Calculated properties

Formula & Space group & Method & Remark & Result & experiment \\
\hline
pyrite-type osmium diselenide & - & LDA & - & average volume per atom 17 Å3/atom & volume 17.52 Å³/atom (diffraction) \\
NaYbP2S6 & P-1, triclinic & HSE06 & - & magnetic moment per atom 0.1 μ_B/atom & - \\
Ca3Cr2Si3O12 & Ia-3d & r2SCANh & - & c33 320 GPa; c44 88.9 GPa; c66 88.9 GPa & C44 84 GPa (uvarovite, garnet, single crystal, 298 K) \\
body-centered cubic sodium & - & optB86b-vdW & - & longitudinal acoustic velocity (vL) 3.29 km s⁻¹; shear-wave speed 1.57 km s⁻¹; ΘD 144 K & longitudinal speed of sound 3310 m/s (293 K), transverse speed of sound 1620 m/s, Debye temperature 159 K (calorimetric, fit to specific heat near half the Debye temperature) \\
hcp cobalt & - & r²SCAN & - & cohesive energy per atom 4.70 eV atom⁻¹ & cohesive energy 4.43 eV per atom (sublimation energy) \\
Li2In2GeS6 & Cc & B3LYP & - & average volume per atom 24 Å3/atom & volume 22.29 Å³/atom (296 K, diffraction) \\
dinickel phosphide (Ni2P) & P-62m, hexagonal & optB88-vdW & - & magnetic moment per atom 0.0 μ_B/atom & - \\
HgTe & F-43m & B3LYP & - & incompressibility 33 GPa & bulk modulus 47.59 GPa \\
Na2In2GeSe6 & Cc, monoclinic & revPBE+D3 & - & E_form -0.7 eV atom⁻¹ & - \\
tetragonal barium carbide & - & vdW-DF2 & - & theoretical VBM–CBM gap 1.8 eV & - \\
β-germanium disulfide & P2_1/c, monoclinic & revPBE & it relaxed far from the starting structure & E_form -0.3 eV atom⁻¹ & formation enthalpy -125 kJ/mol (at 298 K, by fluorine bomb calorimetry) \\
perovskite potassium cobalt fluoride & - & r2SCAN+D3 & without LO-TO splitting & highest-frequency Γ mode without LO–TO splitting 450 1/cm & highest zone-centre phonon 423 cm⁻¹ (at room temperature, by infrared reflectivity, on a single crystal) \\